Simulation summary

formula  space group  system  theory  remark  result  expt.
WTaSi2C4  P3m1  -  DFT (r2SCAN)  -  volume 11.8 Å³/atom  -
Pt2LaGe2  I4/mmm, No. 139  -  DFT (r2SCAN)  -  calculated band gap 0.00 eV  Pt2LaGe2 (P21/c): band gap 0 eV (a metal, no gap)
ordered Mg0.75Cd0.25Te0.25S0.75  R3m, No. 160  -  DFT (r2SCAN)  without LO-TO splitting  highest zone-center phonon frequency 319 cm-1  -
SrCa5Se6  C2/m  -  hybrid DFT (HSE06)  -  formation energy -2.21 eV/atom  -
ordered Zr0.5Ti0.5SnC2  P3m1, No. 156  -  RPA@r²SCAN  -  formation energy 0.27 eV/atom  -
Mg4KSb3  R-3m, No. 166  under biaxial strain of +2% in the (0001) plane  DFT (r2SCAN)  -  energy relative to the unstrained cell 6.468 meV/atom; mean in-plane stress, positive in tension 1.639 GPa  -
Mn3Pt  Pm-3m  -  DFT (r2SCAN)  -  density of states within about 0.2 eV of the Fermi level 0.797 states/eV per atom; mean Fermi velocity 3.594 10⁵ m/s; spin polarisation near the Fermi level -16.84 %; largest spin moment on one atom 3.432 μB  ordered moment 3 μB (for Mn, give or take 0.3, at 77 K, by neutron diffraction, on a powder)
2H-WSe2  P6_3/mmc, No. 194  shear strain of +1.8% between the [11-20] and [0001] directions  rev-vdW-DF2  -  energy relative to the unstrained cell 0.345 meV/atom; shear stress 0.298 GPa  -